DFT results

r2SCAN+rVV10 shifted to the HSE06 gap gives Tl3SmY2Se6 (C2/m) a zero-frequency electronic refractive index of 2.72, a high-frequency dielectric constant of 7.42, a real part of the complex refractive index at 589 nm of 2.98, a Δn(λ → ∞) of 0.088, an optical birefringence at 589 nm of 0.116 and an E_onset (direct absorption, α = 1/μm) of 2.83 eV.
r2SCAN shifted to the HSE06 gap gives LiSr3AuO6 (R-3c) a zero-frequency electronic refractive index of 2.09, a high-frequency dielectric constant of 4.38, a real part of the complex refractive index at 589 nm of 2.17, a Δn(λ → ∞) of 0.031, an optical birefringence at 589 nm of 0.038 and an Abbe number (ν_d) of 18.
r2SCAN+U shifted to the HSE06 gap predicts that VPO4 (Pnma) has a zero-frequency electronic refractive index of 1.82, a high-frequency dielectric constant of 3.33, a real part of the complex refractive index at 589 nm of 1.86, a Δn(λ → ∞) of 0.045, an optical birefringence at 589 nm of 0.051 and an Abbe number (ν_d) of 35.
r2SCAN shifted to the HSE06 gap gives Ag2BiF5 (Pnma) a zero-frequency electronic refractive index of 1.81, a high-frequency dielectric constant of 3.27, a real part of the complex refractive index at 589 nm of 1.84, a Δn(λ → ∞) of 0.012, an optical birefringence at 589 nm of 0.014 and an Abbe number (ν_d) of 37.
r2SCAN+U shifted to the HSE06 gap predicts that CrWO4 (Cmmm) has a zero-frequency electronic refractive index of 2.55, a high-frequency dielectric constant of 6.48, a real part of the complex refractive index at 589 nm of 2.83, a Δn(λ → ∞) of 0.230, an optical birefringence at 589 nm of 0.207 and an E_onset (direct absorption, α = 1/μm) of 1.90 eV.
r2SCAN+U shifted to the HSE06 gap gives BaLaMnO4 (Pnma) a zero-frequency electronic refractive index of 2.08, a high-frequency dielectric constant of 4.34, a real part of the complex refractive index at 589 nm of 2.14, a Δn(λ → ∞) of 0.042, an optical birefringence at 589 nm of 0.052 and an Abbe number (ν_d) of 27.
r2SCAN+rVV10 shifted to the HSE06 gap gives Pa3IBr7 (P3m1) a zero-frequency electronic refractive index of 2.98, a high-frequency dielectric constant of 8.87, a real part of the complex refractive index at 589 nm of 2.08, a Δn(λ → ∞) of 0.989, an optical birefringence at 589 nm of 0.592 and an E_onset (direct absorption, α = 1/μm) of 0.99 eV.
r2SCAN shifted to the HSE06 gap predicts that CsRbCuF6 (C2) has a zero-frequency electronic refractive index of 1.59, a high-frequency dielectric constant of 2.52, a real part of the complex refractive index at 589 nm of 1.68, a Δn(λ → ∞) of 0.019, an optical birefringence at 589 nm of 0.286 and an E_onset (direct absorption, α = 1/μm) of 2.02 eV.
r2SCAN+rVV10 shifted to the HSE06 gap predicts that C13H21NO3 (P21) has a zero-frequency electronic refractive index of 1.58, a high-frequency dielectric constant of 2.50, a real part of the complex refractive index at 589 nm of 1.60, a Δn(λ → ∞) of 0.057, an optical birefringence at 589 nm of 0.061 and an Abbe number (ν_d) of 63.
r2SCAN shifted to the HSE06 gap gives TlPd2Se3 (P-3m1) a zero-frequency electronic refractive index of 4.59, a high-frequency dielectric constant of 21.1, a real part of the complex refractive index at 589 nm of 3.92, a Δn(λ → ∞) of 0.024, an optical birefringence at 589 nm of 0.826 and an E_onset (direct absorption, α = 1/μm) of 0.67 eV.
r2SCAN shifted to the HSE06 gap + SOC gives ordered Mg0.25Cd0.25Zn0.5Te (I-42m) a zero-frequency electronic refractive index of 2.60, a high-frequency dielectric constant of 6.74, a real part of the complex refractive index at 589 nm of 2.91, a Δn(λ → ∞) of 0.001, an optical birefringence at 589 nm of 0.017 and an E_onset (direct absorption, α = 1/μm) of 2.13 eV.
r2SCAN+rVV10 shifted to the HSE06 gap gives alpha-HgS a zero-frequency electronic refractive index of 2.74, a high-frequency dielectric constant of 7.50, a real part of the complex refractive index at 589 nm of 2.98, a Δn(λ → ∞) of 0.204, an optical birefringence at 589 nm of 0.273 and an E_onset (direct absorption, α = 1/μm) of 2.57 eV. Experiment gives HgS (P3221) a refractive index of 2.854 (cinnabar, at 589 nm), an electronic permittivity of 8.4 (along c, optical measurement below the gap) and a size of the birefringence of 0.351 (cinnabar, single crystal, at 589 nm).
r2SCAN shifted to the HSE06 gap predicts that CaCuTeF (P4/nmm) has a zero-frequency electronic refractive index of 2.58, a high-frequency dielectric constant of 6.63, a real part of the complex refractive index at 589 nm of 2.80, a Δn(λ → ∞) of 0.090, an optical birefringence at 589 nm of 0.146 and an E_onset (direct absorption, α = 1/μm) of 2.80 eV.
r2SCAN+rVV10 shifted to the HSE06 gap gives K2CdBiH (P21/m) a zero-frequency electronic refractive index of 2.80, a high-frequency dielectric constant of 7.84, a real part of the complex refractive index at 589 nm of 3.72, a Δn(λ → ∞) of 0.640, an optical birefringence at 589 nm of 1.446 and an E_onset (direct absorption, α = 1/μm) of 1.26 eV.
r2SCAN+rVV10 shifted to the HSE06 gap gives C14H12CdN8S2 (P-1) a zero-frequency electronic refractive index of 1.87, a high-frequency dielectric constant of 3.48, a real part of the complex refractive index at 589 nm of 1.95, a Δn(λ → ∞) of 0.478, an optical birefringence at 589 nm of 0.601 and an Abbe number (ν_d) of 12.
r2SCAN shifted to the HSE06 gap predicts that Sr2PrSbO6 (P21/c) has a zero-frequency electronic refractive index of 1.88, a high-frequency dielectric constant of 3.55, a real part of the complex refractive index at 589 nm of 1.91, a Δn(λ → ∞) of 0.014, an optical birefringence at 589 nm of 0.015 and an Abbe number (ν_d) of 44.